Simulation summary

Compound; Symmetry; System; Method; Remark; Result; lab value
half-Heusler NiScSb; -; Au-for-Ni substitution (AuNi), site fraction 1/8; PBE; -; substitution energy 0.8 eV; -
A15 OsMo3; No. 223; -; r²SCAN+D3(BJ)-ATM; -; DOS near EF (about ±0.4 eV) 0.912 states/eV per atom; -
NbTi; No. 221; -; PBE; -; mean atomic volume 17 Å3/atom; -
Li4TeSeO8; No. 38; -; PBEsol; -; mean atomic volume 11 Å3/atom; -
Cd3AlMg3; No. 8; -; optB86b-vdW; -; DOS near EF (about ±0.4 eV) 0.367 states/eV per atom; -
Mg3PAs; No. 6; Ag-for-Mg substitution (AgMg) (site 2 of 3), site fraction 1/18; SCAN; doubtful: it includes the strain energy of another functional's geometry; substitution energy 1.9 eV; -
InGaO3; No. 148; -; r²SCAN+D3(BJ); -; mean atomic volume 11 Å3/atom; InGaO3 (P63/mmc): volume 11.42 Å³/atom (diffraction)
rutile (titanium dioxide); -; neutral H at an interstitial site (H_i), 24-atom simulation cell, O-rich chemical potentials; r²SCAN; doubtful: it includes the strain energy of another functional's geometry; formation energy 0.5 eV; -